Computed values

formula & symmetry & system & method & remark & result & expt. \\
\hline
TiCo2Pt & P4/mmm & -0.75% biaxial strain in the (001) plane & DFT-r2SCAN & doubtful & magnetic moment 0.46 μB per atom & - \\
YLuZnIn & I4/mmm & - & SevenNet-l3i5 (machine-learned potential) & doubtful: it relaxed to a cell whose proportions differ from the given one's by over 8% & average volume per atom 24.2 Å³/atom & - \\
K2NaNbSe4 & I-42m, #121 & - & SevenNet-0 (machine-learned potential) & without LO-TO splitting & highest-frequency Γ mode without LO–TO splitting 289 cm-1 & - \\
ordered In0.5Al0.5P & P-4m2, #115 & at 0.5 gigapascals & DFT-HSE06 & - & a 4.008 angstrom; unit-cell parameter c 11.36 angstrom; crystal density 3.708 g/cc; mean nearest-neighbor separation 2.437 angstrom; min. In–1NN distance 2.520 angstrom; d_max from In to its first coordination shell 2.530 angstrom & - \\
ScInN2 & Pmmn & -3% uniaxial strain along [001] & DFT-HSE06 & - & theoretical minimum vertical band gap 3.443 eV & - \\
FrLuSe2 & R-3m, #166 & biaxial ε∥ = -0.8%, (10-10) plane & DFT-r2SCAN & - & a 4.183 angstrom; unit-cell parameter c 25.29 angstrom; crystal density 7.275 g/cc; mean nearest-neighbor separation 3.032 angstrom; min. Lu–1NN distance 2.835 angstrom; d_max from Lu to its first coordination shell 2.851 angstrom & - \\
HfPtS4 & C2/m, #12 & - & r2SCAN+D3(BJ) & - & a 6.199 angstrom; lattice parameter b 3.581 angstrom; unit-cell parameter c 11.11 angstrom; crystal density 6.756 g/cc; mean nearest-neighbor separation 2.462 angstrom; avg. distance from Hf to its 6 NNs 2.529 angstrom & - \\
SrZrPd2 & P4/mmm, #123 & - & DFT-PBEsol & - & ρ0λ averaged over transport directions 14.29 10⁻¹⁶ Ω m²; (ρλ)_ab 12.91 10⁻¹⁶ Ω m²; bulk resistivity × MFP, c direction 18.14 10⁻¹⁶ Ω m²; Hill-averaged Poisson ratio 0.326; isotropic aggregate VP 4.026 km s⁻¹; polycrystalline transverse sound velocity 2.048 km s⁻¹ & - \\
SrAg2S2 & P-3m1 & - & SevenNet-0 (machine-learned potential) & - & G_Hill 19.13 GPa; VRH-averaged elastic modulus E 51.52 GPa; C11 84.28 GPa; C12 41.59 GPa; C13 43.23 GPa; C33 79.80 GPa & - \\
L10 TaIr & - & - & DFT (LDA) & - & density of states N(E) averaged over approximately EF ± 0.2 eV 0.710 states/eV per atom; mean Fermi velocity ⟨vF⟩ 6.614 10⁵ m/s & - \\
Ti2CSb & R-3m & - & DFT-HSE06 & - & density of states N(E) averaged over approximately EF ± 0.2 eV 0.662 states/eV per atom; mean Fermi velocity ⟨vF⟩ 4.719 10⁵ m/s & - \\
Nb2W5 & R-3m, #166 & biaxial ε∥ = +1%, (0001) plane & AM05 & - & average volume per atom 16.2 Å³/atom & - \\
Ge3C & P3m1, #156 & biaxial ε∥ = -0.8%, (10-10) plane & r2SCAN+rVV10 & - & theoretical energy band gap 0.00 eV & - \\
LuAs2O4Cl & P4/mmm, #123 & - & r2SCAN+D3(BJ)-ATM & - & CBM effective mass 0.27 m_e & - \\
Sb3GaSe3STe2 & Cm, #8 & - & r2SCAN+D3(BJ) & - & theoretical energy band gap 0.69 eV & - \\
PtIr2Cu3 & P-6m2, #187 & at the lattice parameters of PtNi2Cu3 & AM05 & - & density of states N(E) averaged over approximately EF ± 0.2 eV 1.007 states/eV per atom & - \\
CoPdCu & Imm2, #44 & - & DFT-HSE06 & doubtful: it relaxed to a cell whose proportions differ from the given one's by over 8%; without LO-TO splitting & highest-frequency Γ mode without LO–TO splitting 220 cm-1 & - \\
TiVPd2Si4 & P4/mmm & - & PET-OMat-S (machine-learned potential) & - & G_Hill 30.06 GPa; VRH-averaged elastic modulus E 84.61 GPa; C11 170.8 GPa; C12 158.5 GPa; C13 122.7 GPa; C33 219.0 GPa & - \\
VMoO5 & P4/n, #85 & - & DFT-PBEsol & - & density of states N(E) averaged over approximately EF ± 0.4 eV 0.132 states/eV per atom; spin polarization near the Fermi level 43.88 %; largest single-site spin moment (m_max) 0.933 Bohr magnetons & ordered moment 0.41 μB (for V, 2 K, neutron powder diffraction) \\
beta-NaN3 & - & - & BLYP+D3(BJ) & - & E_f -0.38 eV atom⁻¹ & formation enthalpy 21.71 kJ/mol (298 K) \\
InGa2NPAs & P1, #1 & - & DFT-HSE06 & - & theoretical energy band gap 0.00 eV & - \\
ordered ScBr2I0.5Cl0.5 & Cm, #8 & - & sX-LDA & - & CBM effective mass 1.05 m_e & - \\
CsMg3ZnPAs2 & Pmm2, #25 & - & DFT-PBEsol & - & average volume per atom 24.6 Å³/atom & - \\
SrB2ZrS3O3 & P1, #1 & - & MACE-MPA-0 (machine-learned potential) & - & average volume per atom 16.7 Å³/atom & - \\